- Y<sub>2</sub>ZrN<sub>3</sub> [Immm]: DFT (r2SCAN) formation energy -1.96 eV/atom
- 3R-copper indium oxide, V<sub>O</sub>[0]: DFT (r2SCAN) change of the net moment by a vacancy 0.00 μB
- B2 LaCd: DFT (r2SCAN) density 6.88 g/cm³, energy above competing phases -33 meV/atom, cohesive energy 2.87 eV/atom, states at Fermi level 0.99 per eV per atom
- β-zinc pyrovanadate, Ge<sub>V</sub>: the study of a defect (r2SCAN, against HSE06's band edges, with one trapped carrier's self-interaction removed) defect's formation energy in mid-gap, under the growth that favours it 0.80 eV, defect's formation energy in mid-gap on its cheapest site, under the growth that favours it 0.80 eV
- ThSbSe [P4/nmm]: r2SCAN+rVV10 surface energy of the lowest termination of the easiest face 0.52 J/m², work function of the lowest termination of the easiest face 5.15 eV
- As2SeS2 [P21/c]: r2SCAN+rVV10 shear modulus 15 GPa, Young's modulus 36 GPa
- LiPt<sub>3</sub>B(21-30) slab [P-62m]: DFT (r2SCAN) surface energy 1.69 J/m2
- SiNCl [Pca2<sub>1</sub>], H<sub>i</sub>: the study of a defect in HSE06 (with r2SCAN+rVV10's lattice and size correction) defect's acceptor level by HSE06, above the valence-band top 3.78 eV, defect's deepest level by HSE06, from the nearer band edge 3.20 eV, interstitial hydrogen's donor level below the conduction-band bottom, by HSE06 3.20 eV, formation energy of interstitial H⁺ at the valence-band top, from H2 gas, by HSE06 -1.24 eV
- Pb<sub>2</sub>WO<sub>5</sub> [C2/m]: DD-RSH-CAM with spin-orbit coupling theoretical excess of the least direct gap over the band gap by DD-RSH-CAM 0.39 eV
- trirutile Cr<sub>2</sub>WO<sub>6</sub>: hybrid DFT (HSE06) theoretical band gap 2.83 eV
- Ba<sub>2</sub>CuS<sub>3</sub> [Immm]: DFT (r2SCAN) volume 26.9 Å³/atom
- CaNb4O8 [Cm]: DFT (r2SCAN) formation energy -2.88 eV/atom
- ScPd<sub>15</sub>Cu<sub>4</sub> [P4/mmm]: revTPSS magnetic moment 0.00 μB/atom
- Hf4CN [I41md], interstitial O: DFT (r2SCAN) binding energy of one added O atom 4.83 eV, volume that one added O atom takes up -0.5 Å³, change of the cell's net moment with one O atom added 0.00 μB
- K<sub>6</sub>ZnS<sub>4</sub> [P6<sub>3</sub>mc], P<sub>S</sub>: r2SCAN+rVV10, against HSE06's band edges defect's deepest level, from the nearer band edge 1.14 eV, defect's donor level, below the conduction-band bottom 1.86 eV, dopant acceptor level above the valence-band top 1.94 eV
- Al<sub>10</sub>Si<sub>2</sub>O<sub>19</sub> [Pm]: DD-r2SCANH theoretical band gap 8.15 eV
- δ′-niobium nitride, pH: 7: a Pourbaix diagram (r2SCAN, with tabulated energies of ions and oxides) driving force to decompose in water at pH 7 and 0 V 0.99 eV per atom, share of its atoms other than O and H that dissolve or leave as gas at pH 7 and 0 V 50 %, volume of the solids with oxygen that it turns into at pH 7 and 0 V, over its own 2.0
- Nb<sub>2</sub>MoB<sub>2</sub>(301) slab [P4/mbm]: DFT (r2SCAN) surface energy 3.44 J/m2
- Cd<sub>3</sub>ZnTe<sub>4</sub> [I-42m]: the study of doping limits (r2SCAN+rVV10, against HSE06's band edges) n-type doping limit below the conduction-band bottom -0.10 eV, p-type doping limit above the valence-band top -0.35 eV
- Zr5Se8 [C2/m]: DFT (r2SCAN) formation energy -1.58 eV/atom
- Ti<sub>3</sub>GeC<sub>2</sub>(10-10) slab [P6<sub>3</sub>/mmc]: the study of adsorption in HSE06+D4 (starting from r2SCAN's structures) adsorption energy of Cl by HSE06+D4 -1.85 eV
- rock-salt ScSb [Fm-3m]: r2SCAN+rVV10 shear modulus 42 GPa, Young's modulus 106 GPa
- CsAuTe [Pmma], V<sub>Au</sub>[0], Au-rich growth conditions: r2SCAN+rVV10 formation energy 0.89 eV
- Ti<sub>2</sub>V<sub>4</sub>O<sub>9</sub> [P-3c1]: r2SCAN+U shear modulus 96 GPa, Young's modulus 250 GPa
- NaCdAsO<sub>4</sub>(100) slab [Pnma], on: cation: DFT (r2SCAN) adsorption energy of H2O on a metal or metalloid ion -1.07 eV, adsorption energy of NH3 on a metal or metalloid ion -1.23 eV, adsorption energy of H2O on a metal or metalloid ion less that of NH3 0.16 eV
- 2H-copper aluminum oxide [P6<sub>3</sub>/mmc]: DFT (r2SCAN) electrons' distance to the next band at their edge 1.59 eV, holes' least distance to the next band, among the states near their edge 0.00 eV, hole mass in the lightest direction 2.71 mₑ, hole mass in the heaviest direction 7.04 mₑ, distance from the holes' edge to the other spin's 0.00 eV, holes' distance to the next band at their edge 0.00 eV [experiment: CuAlO2 (delafossite 3R, R-3m): hole mass 0.6 m_e (single crystal, in the basal plane, 300 K, ARPES)]
- Li<sub>2</sub>ScIn<sub>2</sub> [R-3m]: DFT (r2SCAN) magnetic moment 0.00 μB/atom
- GeSeS [P21/c]: DFT (r2SCAN) density 3.35 g/cm³, energy above competing phases 4 meV/atom, cohesive energy 3.48 eV/atom [experiment: GeSeS (α): density 4 g/cm³]
- hafnium oxide (HfO<sub>2</sub>) [P4<sub>2</sub>/nmc]: DFT (r2SCAN) volume 11.0 Å³/atom [experiment: HfO2 (P21/c): volume 11.53 Å³/atom (diffraction)]
- Mg<sub>8</sub>Se<sub>7</sub>S [F-43m]: DFT (r2SCAN) depth of the self-trapped hole's level 0.61 eV, hole self-trapping energy 0.09 eV
- Zr3GeTe3 [R3m]: r2SCAN+rVV10 bulk modulus 50 GPa
- Ag2Al2TeS3 [C2]: DFT (r2SCAN) volume 23.3 Å³/atom